DFT results

When HfTaV2C4 [Cmmm] is calculated with PBEsol, the volume is 10.3 Å³/atom.
When Cd₃GaIn₂P₃Se₃ [Cm] (at 1 gigapascals) is calculated with MACE-MPA-0+D3(BJ) (machine-learned potential), the volume is 25.5 Å³/atom.
When ordered Mg₀.₅Cd₀.₅Cu [Fm3̄m] is calculated with MACE-MPA-0 (machine-learned potential), the volume is 15.8 Å³/atom.
When ordered Mg₀.₇₅Zn₀.₂₅Se [P4̄3m] is calculated with r2SCAN, the volume is 25.3 Å³/atom.
When hexagonal molybdenum phosphide is calculated with LDA, the volume is 14.0 Å³/atom. In the lab, it shows a volume of 14.35 Å³/atom (diffraction).
When Sc4Co [I4/m] (+0.5% biaxial strain in the (100) plane) is calculated with MACE-MPA-0 (machine-learned potential), the volume is 21.0 Å³/atom.
We ran HSE06 on intermetallic Ni₂CuAl₃ [Cmmm] and found that its volume is 12.2 Å³/atom.
We ran vdW-DF on intermetallic VPdNi [P6̄m2] and found that its volume is 13.7 Å³/atom.
When intermetallic CoSn₄ [Ccce] is calculated with HSE06, the volume is 21.7 Å³/atom.
We ran MACE-MPA-0 (machine-learned potential) on intermetallic Mg₆Hf₂ZrIn₃ [C2/m] (at 8 gigapascals) and found that its volume is 19.6 Å³/atom.
When Cd₂S₃SeZn₂ [Pmm2] is calculated with PBEsol, the volume is 22.6 Å³/atom.
We ran SevenNet-l3i5 (machine-learned potential) on ordered YSb₀.₂As₀.₈ [Immm] and found that its volume is 25.9 Å³/atom.
We ran N12 on Mg2Rh2Ge [C2/m] and found that its volume is 16.5 Å³/atom.
We ran HISS on intermetallic AgZr₃ [I4/mmm] and found that its volume is 21.6 Å³/atom. As measured, AgZr3 (P4/mmm) has a volume of 20.78 Å³/atom (diffraction).
We ran rVV10 on Al₂S₄Te [C2/m] and found that its volume is 24.0 Å³/atom.
We ran PBEsol on tantalum zirconium titanium nitride (Ta₂ZrTiN₄) [P3m1] and found that its volume is 10.5 Å³/atom.